Experimentally, TlAsSe2 (P21/c) has a volume of 27.29 Å³/atom (293 K, diffraction). LAK gives TlAsSe2 [P21/c] (remark: it relaxed far from the starting structure) an average volume per atom of 32 Å³ per atom.

Experimentally, Mn5Si3O12 (Ia-3d) has a volume of 10.40 Å³/atom (diffraction). RPBE gives Mn$_5$Si$_3$O$_{12}$ garnet an average volume per atom of 11 Å³ per atom.

HSE06 gives TmNi2B2C [I4/mmm] an average volume per atom of 10 Å³ per atom.

As measured, RhPb (P6/mmm) has a volume of 20.61 Å³/atom (diffraction). BEEF-vdW predicts that RhPb [P6/mmm] has an average volume per atom of 22 Å³ per atom.